Ba8F40GaRh7 in P-1 was studied in r2SCAN meta-GGA, where its compression modulus equals 56 GPa.
Within r2SCAN meta-GGA, Cl6GdNa2Tl in R-3 is found to have a compression modulus of 20 GPa.
O4TmY in Cm was studied in r2SCAN meta-GGA, where its compression modulus equals 164 GPa.
Within r2SCAN meta-GGA, ordered Hf1.5Zr0.5Tc in P4/mmm is found to have a compression modulus of 138 GPa.
Experiment gives B4U (P4/mbm) a bulk modulus of 194.2 GPa (polycrystal, resonant ultrasound). Within r2SCAN meta-GGA, B4U in P4/mbm is found to have a compression modulus of 184 GPa.
Sr4Mn3O10 in Cmce was studied in r²SCAN+U, where its compression modulus equals 116 GPa.
Within r²SCAN+rVV10, ordered Mg0.5Hg0.5S in P-4m2 is found to have a compression modulus of 61 GPa.
Y2PdGa in Pmma was studied in r2SCAN meta-GGA, where its compression modulus equals 80 GPa.
Pt3SnBi2 in Cmcm was studied in r2SCAN meta-GGA, where its compression modulus equals 123 GPa.
KTa2Te4 in C2/m was studied in r2SCAN meta-GGA, where its compression modulus equals 34 GPa.
AgAl47Sc16 in I4/mmm was studied in r2SCAN meta-GGA, where its compression modulus equals 94 GPa.
Within r2SCAN meta-GGA, Lu3Ge4 in Cmcm is found to have a compression modulus of 86 GPa.